DFT results

PBEsol gives triberyllium dinitride (P6₃/mmc) a V/N of 7 Å³/atom. When Be3N2 (Ia-3) is measured, the volume is 6.75 Å³/atom (diffraction).
PBEsol predicts that BaCrO₆SnSr (F4̄3m) (+3% (001) biaxial strain) has a V/N of 13 Å³/atom.
r²SCAN+D4 predicts that caesium uranyl chloride (C2/m) (+0.75% (001) biaxial strain) has a V/N of 29 Å³/atom. Measurements on unstrained Cs2UO2Cl4 (C2/m) find a volume of 28.58 Å³/atom (100 K, diffraction).
PBEsol predicts that the Co-Mn compound CoMn (P3m1) has a V/N of 10 Å³/atom.
PBEsol gives La3Cu3Sb4 (I-43d) (at 2 GPa) a V/N of 23 Å³/atom.
PBEsol gives ordered In₀.₆₂₅Ga₀.₃₇₅Sb (C2/m) a V/N of 26 Å³/atom.
PET-MAD-S 1.6 (machine-learned potential) predicts that cesium lithium zirconium fluoride (CsLiZrF₆) (P312) (+3% (0001) biaxial strain) has a V/N of 19 Å³/atom.
r2SCAN gives cubic NbO₃Sr (at 10 GPa) a V/N of 13 Å³/atom. When NbO3Sr (Pnma) at ambient pressure is measured, the volume is 13.07 Å³/atom (diffraction).
r²SCAN+D3(BJ) predicts that S₅TaTe₃W₃ (P3m1) (-0.75% (0001) biaxial strain) has a V/N of 21 Å³/atom.
r²SCAN+rVV10 predicts that ordered GeSe₀.₅Te₀.₅ (Pmn2₁) has a V/N of 26 Å³/atom.
r2SCAN gives silver nickel silicide (Ag₃Ni₄Si) (P4/mmm) (at 9 GPa) a V/N of 12 Å³/atom.
PBEsol predicts that Al₂CoCuPt₂Ta₂ (P4̄m2) has a V/N of 15 Å³/atom.
PET-OMat-S (machine-learned potential) gives the Li-Zr-Co-Pb compound LiZrCoPb (P4/nmm) a V/N of 17 Å³/atom.
MACE-MPA-0 (machine-learned potential) gives GdHO (R3̄m) (-1.5% (0001) biaxial strain) a V/N of 13 Å³/atom.
r2SCAN gives Al₄As₄PSb (Imm2) a V/N of 24 Å³/atom.
r2SCAN predicts that calcium hafnium platinum oxide (Ca₄HfPtO₈) (P2/m) (-3% (010) biaxial strain) has a V/N of 12 Å³/atom.
rVV10 predicts that CH₃N₃O₂Se (P1̄) has a V/N of 12 Å³/atom.
LAK predicts that BiO₆SbSr₂ (C2/m) has a V/N of 15 Å³/atom.
PBEsol predicts that the Ta-Ni compound Ta₃Ni (Pm3̄n) has a V/N of 16 Å³/atom.
r²SCAN+D3(BJ) predicts that AgCoCl3 (Cmc21) has a V/N of 23 Å³/atom.
PBEsol gives RbNa5As2 (Immm) (-0.5% biaxial strain in the (010) plane) a V/N of 31 Å³/atom.
BLYP gives CCdFNaO₃ (P6̄m2) a V/N of 14 Å³/atom.
MACE-MPA-0 (machine-learned potential) gives tungsten arsenide (WAs) (P6₃/mmc) (remark: doubtful: it relaxed to a cell whose proportions differ from the given one's by over 8%) a V/N of 16 Å³/atom.
PET-OMAD-S (machine-learned potential) predicts that Sn4C2TeSe (P-6m2) (at 6 GPa) has a V/N of 19 Å³/atom.
PET-OMAD-S (machine-learned potential) gives Ti3InN2 (P63/mmc) (at 16 GPa) a V/N of 11 Å³/atom.
HSE06 predicts that the Ce-Pt-In compound CePt₄In (F4̄3m) (-2% (001) biaxial strain) has a V/N of 18 Å³/atom.
PBEsol predicts that hafnium iron aluminum oxide (Hf₄FeAl₂O) (P3̄m1) has a V/N of 16 Å³/atom.
MACE-MPA-0 (machine-learned potential) predicts that the Mn-Pt-Co-Sn compound MnPtCoSn (F4̄3m) has a V/N of 15 Å³/atom.
HSE06+D3 gives C₁₀H₆Cl₂N₂S₂ (P1̄) (at 2 GPa) a V/N of 11 Å³/atom. Measurements on C10H6Cl2N2S2 (P-1) at ambient pressure find a volume of 12.72 Å³/atom (153 K, diffraction).
WC predicts that magnesium zirconium nitride (MgZr₃N₄) (I4/mmm) has a V/N of 12 Å³/atom.
PBEsol gives the Y-Zr-Cu compound Y₂ZrCu₆ (P6/mmm) a V/N of 17 Å³/atom.
optB86b-vdW predicts that zinc niobium fluoride (ZnNbF₆) (Fm3̄m) has a V/N of 16 Å³/atom.